1. NbW5Mo2 (P42/mmc): HSE theoretical bandgap 0.00 eV
2. YLuH2O2S2 (Pm): GGA-PBEsol theoretical smallest direct gap 3.003 eV
3. LaCrC2 (Amm2): GGA-PBEsol longest C bond length in the first coordination shell 1.440 Å
4. paramontroseite vanadium dioxide (Pnma), -1% strain applied along the [001] axis: GGA-PBEsol atomic volume 10.4 Å³/atom [expt.: unstrained VO2 (Pnma): volume = 11.21 Å³/atom (diffraction)]
5. InTlF6 (P-3): HSE atomic volume 16.6 Å³/atom
6. Pt3Sn (Fm-3m): GGA-PBEsol atomic volume 16.3 Å³/atom [expt.: Pt3Sn (Pm-3m): volume = 16.00 Å³/atom (diffraction)]
7. MgS (P42/mnm): r²SCAN theoretical bandgap 4.08 eV
8. Ti2HfMoC4 (C2/m), +1.5% (001) biaxial strain: HSE atomic volume 10.8 Å³/atom
9. Rh2ZnNiBi8 (I4/mmm): HSE atomic volume 25.2 Å³/atom
10. Ta2Co3Al (Cmmm): MACE-MPA-0 (machine-learned potential) (remark: without LO-TO splitting) highest optical phonon frequency at Γ 357 1/cm
11. VMnAl2 (P4/mmm): HSE (remark: doubtful) K_0 111 GPa
12. AgSbO (Pnma): r²SCAN K_0 51 GPa
13. NbVO5 (P4/nmm): GW (G0W0 from r2SCAN) theoretical bandgap 3.22 eV
14. Sc3YN2 (P63/mmc): GGA-PBEsol atomic volume 16.4 Å³/atom
15. Fe5Pt4Ni4 (I4/m): MACE-MPA-0 (machine-learned potential) lowest zone-center optical phonon frequency (negative if imaginary) 77.52 1/cm
16. Ta3WCo8 (R3m), ferromagnetic order: r²SCAN (remark: doubtful) E_f -0.07 eV atom⁻¹
17. Mn4OsGe (Cmmm): MACE-MPA-0 (machine-learned potential) K_0 184 GPa
18. TiAgGa (P63/mmc), +0.5% (0001) biaxial strain: r²SCAN unit-cell edge length a 4.446 Å, lattice parameter c 5.753 Å, theoretical density 7.602 g/cm3, ⟨d_NN⟩ 2.670 Å, min. Ag–1NN distance 2.567 Å, longest Ag bond length in the first coordination shell 2.943 Å
19. TaPdHg2 (P4/mmm): PET-OMat-S (machine-learned potential) E_f 0.34 eV atom⁻¹
20. Sc3YGaN5 (Imm2): rMS-RPBEl (remark: doubtful: the cell isn't fully relaxed) atomic volume 12.0 Å³/atom
21. LaBiGeN2O2 (P3m1): MACE-MPA-0 (machine-learned potential) K_0 96 GPa
22. Hf3MoCo2Ge3 (Amm2): r²SCAN atomic volume 15.6 Å³/atom
23. In5N2P2Sb (I-4m2): PET-OMat-S (machine-learned potential) G_VRH 24.96 GPa, Young's modulus (Voigt–Reuss–Hill average) 66.59 GPa, elastic stiffness c11 100.7 GPa, elastic stiffness c12 48.08 GPa, elastic stiffness c13 54.08 GPa, elastic stiffness c33 89.17 GPa
24. TiGeSe (P4/nmm), +0.5% strain applied along the [100] axis: GGA-PBEsol energy difference ΔE with respect to the unstrained lattice 0.180 meV/atom, uniaxial stress (tension positive) 0.958 GPa